DFT results

| formula | space group | case | experiment | functional | remark | result |
|---|---|---|---|---|---|---|
| BaPt | P63/mmc | - | volume = 30.01 Å³/atom (293 K, diffraction) | r2SCAN+rVV10 | - | cell volume per atom 29.9 A^3/atom |
| CaMgAgY | #216 | +2.4% uniaxial strain parallel to [110] | - | HSE | - | near-Fermi-level density of states (DOS, window half-width ≈ 0.2 eV) 0.640 states/eV per atom; avg. Fermi velocity v_F 5.453 10⁵ m/s; strain-induced change in total energy 2.723 meV atom⁻¹; uniaxial normal stress (compression negative) 1.387 GPa |
| Cd3ZnSeTe3 | #25 | - | - | Stillinger-Weber (force field) | - | Hill-averaged shear modulus G_H 22.14 GPa; Young's modulus (Voigt–Reuss–Hill average) 57.49 GPa; ν (Hill average) 0.298; v_L (polycrystal) 3.641 km/s; polycrystalline transverse sound velocity 1.952 km/s; Debye temperature derived from elastic moduli 206.9 K |
| BaZrN2 | #129 | under 8 GPa | - | r²SCAN | without LO-TO splitting | highest optical phonon frequency at Γ 751 1/cm |
| molybdenum mononitride | #194 | -0.75% uniaxial strain parallel to [0001] | unstrained MoN (P63mc): volume = 10.01 Å³/atom (diffraction) | BEEF-vdW | - | cell volume per atom 10.1 A^3/atom |
| AlSb | F-43m | -2% uniaxial strain along [111] | unstrained AlSb (zincblende, F-43m): band gap = 1.6 eV (0 K) | LMBJ | - | theoretical energy gap 1.48 eV |
| ordered HgS0.4Se0.6 | #160 | - | - | PBEsol0+SOC | - | cell volume per atom 26.6 A^3/atom |
| Ga3AlAsN3 | #6 | - | - | r²SCAN | without LO-TO splitting | highest optical phonon frequency at Γ 591 1/cm |
| CaMgAgAuZn | C2221 | - | - | MACE-MPA-0 (machine-learned potential) | - | cell volume per atom 21.7 A^3/atom |
| WSn2S2Se4 | #156 | - | - | r2SCAN+rVV10 | - | C33 34.01 GPa; C44 10.31 GPa; ν (Hill average) 0.242 |
| TiHf4AlC2 | #187 | - | - | TM | - | cell volume per atom 16.4 A^3/atom |
| KSeO4 | #2 | - | - | GGA-PBEsol | - | cell volume per atom 17.6 A^3/atom |
| Cd4SSeTe2 | #156 | - | - | DFT-LDA | - | ΔE_f -0.45 eV atom⁻¹ |
| Cd2HgBe2S5 | R3m | - | - | HSE | - | theoretical E_g^dir 1.999 eV; hole effective mass m_h* harmonically averaged over directions 0.622 m_0 |
| SrGeSeO6 | P312 | on the lattice of SrGeTeO6 | - | GW (G0W0@r2SCAN) | - | theoretical energy gap 4.71 eV |
| Ti2VGe6 | #21 | - | - | r2SCAN-L | - | theoretical energy gap 0.00 eV |